crystal	space group	system	observed	functional	cell volume per atom [Å3/atom]
α-LiFeO2-type lithium indium oxide	-	+1.2% (001) biaxial strain	-	PET-OMAD-S (machine-learned potential)	11
MnP-type nickel monosilicide	Pnma	-1% (100) biaxial strain	unstrained NiSi (Pnma): volume = 12.09 Å³/atom (diffraction)	LDA	11
t-hafnium oxide	-	-	HfO2 (P21/c): volume = 11.53 Å³/atom (diffraction)	AM05	11
monoclinic W$_{4}$S$_{7}$Se	Pm	-	-	GFN1-xTB (tight binding)	17
monoclinic HfGeSi$_{2}$O$_{8}$	Pm	+3% (010) biaxial strain	-	PBEsol	10
orthorhombic InAlAsSb	Pmm2	-	-	RPBE	31
SnPbSi	Cm	-	-	PBE	32
tetragonal Ni$_{2}$PtPd	P4/mmm	-	-	EAM (force field)	13
rhombohedral Mg$_{3}$Zn$_{2}$O$_{5}$	R$\bar{3}$m	-	-	PBEsol	9
Ga2Co3Pr	No. 191	-	-	PBE	16
hcp Ru	P63/mmc	-	volume = 13.57 Å³/atom (diffraction)	r2SCAN	14
rhombohedral Zn$_{5}$S$_{3}$Se$_{2}$	R3m	-1% [1$\bar{1}$00] uniaxial strain	-	Stillinger-Weber (force field)	21
CuAu-ordered GaInP$_{2}$	-	under an applied pressure of 1.5 GPa	-	PET-MAD-S 1.6+D3(BJ) (machine-learned potential)	22
cubic Cr$_{3}$CuN	Pm$\bar{3}$m	-	-	PET-OMat-S (machine-learned potential)	11
antifluorite lithium telluride	Fm$\bar{3}$m	-	volume = 22.93 Å³/atom (diffraction)	CHGNet 0.3.0 (machine-learned potential)	23
hexagonal cesium magnesium chloride	-	-3% (0001) biaxial strain	-	LDA	24